According to MACE-MPA-0 (machine-learned potential), rock-salt HfN (Fm-3m, cubic) has a ΔE_f of -1.8 eV/atom. Measurements on HfN (Fm-3m) find a formation enthalpy of -1.936 eV/atom (cubic, 298 K).
At the DFT (r2SCAN) level, orthorhombic AgAlS2 (Pna21, orthorhombic) shows a volume of 21 Å^3/atom. Experiment gives AgAlS2 (P3m1) a volume of 18.14 Å³/atom (diffraction).
At the DFT (PBEsol) level, orthorhombic IrNiCuAl (Pmmm, orthorhombic) shows a ΔE_f of -0.4 eV/atom.
According to MACE-MPA-0 (machine-learned potential), orthorhombic ZnSiP2 (Pna21, orthorhombic) (uniaxial strain ∥ [100]: -1.5%) has a volume of 20 Å^3/atom.